Calculations on CsCuO2 (cesium copper oxide) (space group Cmcm) (+1.5% biaxial strain in the (001) plane) with DFT (PBEsol) (remark: doubtful) yield an average electronic part of the relative permittivity of 3.939 and a n∞ (orientational average) of 1.985.

With DFT (PBEsol), we obtain for zinc-blende AlN an average electronic part of the relative permittivity of 4.606, a n∞ (orientational average) of 2.146 and a birefringence (ne − no) of 0.000. Experiment gives it an electronic permittivity of 4.2 (zinc blende). Experiment gives AlN (wurtzite, P63mc) a refractive index of 2.15 (300 K, infrared).

With DFT (PBE), we obtain for Cs2O (cesium oxide) (space group R-3m) (+3% uniaxial strain along [1-100], other dimensions held) (remark: doubtful) an average electronic part of the relative permittivity of 4.539 and a n∞ (orientational average) of 2.130.

Calculations on rock-salt BaS with DFT (PBEsol) yield an average electronic part of the relative permittivity of 5.064, a n∞ (orientational average) of 2.250 and a birefringence (ne − no) of 0.000. Experiment gives BaS (Fm-3m) an electronic permittivity of 4.64 (rock-salt) and a refractive index of 2.155 (at 589 nm).

Calculations on zinc-blende AlP (space group F-43m) with PBE+D3 yield an average electronic part of the relative permittivity of 8.110, a n∞ (orientational average) of 2.848 and a birefringence (ne − no) of 0.000. In experiments on it, the electronic permittivity is 7.5 (sphalerite, derived from refractive index measurements) and the refractive index is 3 (zincblende, at 500 nm).

With DFT (PBEsol), we obtain for ordered AlP0.5As0.5 (space group Pmn2_1) (remark: doubtful) an average electronic part of the relative permittivity of 8.942 and a n∞ (orientational average) of 2.990.

Calculations on GaP (gallium phosphide) (space group R-3m) with DFT (PBEsol) (remark: doubtful) yield an average electronic part of the relative permittivity of 12.64 and a n∞ (orientational average) of 3.556. Experimentally, GaP (F-43m) has an electronic permittivity of 9.1 (300 K) and a refractive index of 3.31 (visible).

Calculations on rock-salt SrSe with PBE+D3 yield an average electronic part of the relative permittivity of 5.231, a n∞ (orientational average) of 2.287 and a birefringence (ne − no) of 0.000. As measured, SrSe (Fm-3m) has an electronic permittivity of 4.24 and a refractive index of 2.19 (at 656 nm).

Calculations on zinc-blende ScN (space group F-43m) with DFT (r2SCAN) yield an average electronic part of the relative permittivity of 6.062, a n∞ (orientational average) of 2.462 and a birefringence (ne − no) of 0.000. Experimentally, ScN (Fm-3m) has an electronic permittivity of 8.3 (film, spectroscopic ellipsometry) and a refractive index of 2.46.

Calculations on ordered In0.5Al0.5P0.5As0.5 (space group Pmm2) (+1.5% shear strain between [100] and [001]) with DFT (PBEsol) (remark: doubtful) yield an average electronic part of the relative permittivity of 10.66 and a n∞ (orientational average) of 3.265.

Calculations on BN (space group F-43m) (at 4.5 GPa) with DFT (PBE) yield an average electronic part of the relative permittivity of 4.603. Experiment gives BN (F-43m) at ambient pressure an electronic permittivity of 4.5.

Calculations on monoclinic NaOH (-3% uniaxial strain along [100], other dimensions held) with PBE+D3(BJ) yield an average electronic part of the relative permittivity of 2.348 and a n∞ (orientational average) of 1.532. When unstrained NaOH (orthorhombic, Cmcm) is measured, the refractive index is 1.457 (at 589 nm, least principal value).

With DFT (LDA), we obtain for GaN (gallium nitride) (on the lattice of AlN) an average electronic part of the relative permittivity of 5.412, a n∞ (orientational average) of 2.326 and a birefringence (ne − no) of 0.019. Experimentally, unstrained GaN (hexagonal, P63mc) has an electronic permittivity of 5.35 (298 K) and a refractive index of 2.33 (at 1240 nm, at 1 eV).

Calculations on MgGeN2 (space group R-3m) (+2% biaxial strain in the (0001) plane, other dimensions held) with DFT (PBE) yield an average electronic part of the relative permittivity of 6.450, a n∞ (orientational average) of 2.540 and a birefringence (ne − no) of -0.238.

With DFT (PBEsol), we obtain for rutile TiO2 (space group P4_2/mnm) (+1% biaxial strain in the (001) plane) an average electronic part of the relative permittivity of 7.825, a n∞ (orientational average) of 2.797 and a birefringence (ne − no) of 0.287. In experiments on unstrained TiO2 (rutile, P42/mnm), the electronic permittivity is 7, the refractive index is 2.6 (single crystal, at 1000 nm) and the size of the birefringence is 0.287 (at 589 nm).

With DFT (PBE), we obtain for orthorhombic MgSiN2 (space group Pna21) an average electronic part of the relative permittivity of 4.325 and a n∞ (orientational average) of 2.080.

Calculations on wurtzite CdTe with PBE+D3 (remark: doubtful) yield an average electronic part of the relative permittivity of 8.871 and a n∞ (orientational average) of 2.978. Experimentally, CdTe (phase not stated) has an electronic permittivity of 7.2 (single crystal, 80 K, polished on pitch, infrared reflectivity). Experimentally, CdTe (zincblende, F-43m) has a refractive index of 2.7 (298 K).

Calculations on Al4P2AsSb (space group Pmm2) (at 1.5 GPa) with DFT (PBE) (remark: doubtful) yield an average electronic part of the relative permittivity of 9.535 and a n∞ (orientational average) of 3.088.

With DFT (PBEsol), we obtain for TiNF (space group F-43m) (on the lattice of HfNF) an average electronic part of the relative permittivity of 11.50, a n∞ (orientational average) of 3.391 and a birefringence (ne − no) of 0.000.

With DFT (PBEsol), we obtain for Ti4CoIr3Sb4 (titanium cobalt iridium antimonide) (space group P-43m) (remark: doubtful) an average electronic part of the relative permittivity of 18.59 and a n∞ (orientational average) of 4.312.

With DFT (PBE), we obtain for KI (potassium iodide) (space group Pm-3m) an average electronic part of the relative permittivity of 3.201. In experiments on KI (Fm-3m), the electronic permittivity is 2.7.

With DFT (PBE), we obtain for ordered Hf0.5Zr0.5Se2 (space group P2_1/m) (remark: doubtful) an average electronic part of the relative permittivity of 13.31 and a n∞ (orientational average) of 3.648.

Calculations on ZrGeO4 (space group Cmmm) with DFT (PBE) (remark: doubtful) yield an average electronic part of the relative permittivity of 4.970 and a n∞ (orientational average) of 2.229.

Calculations on Sc2MgGeO6 (space group P2_1/c) (at 15 GPa) with r2SCAN+D3(BJ) yield an average electronic part of the relative permittivity of 4.211 and a n∞ (orientational average) of 2.052.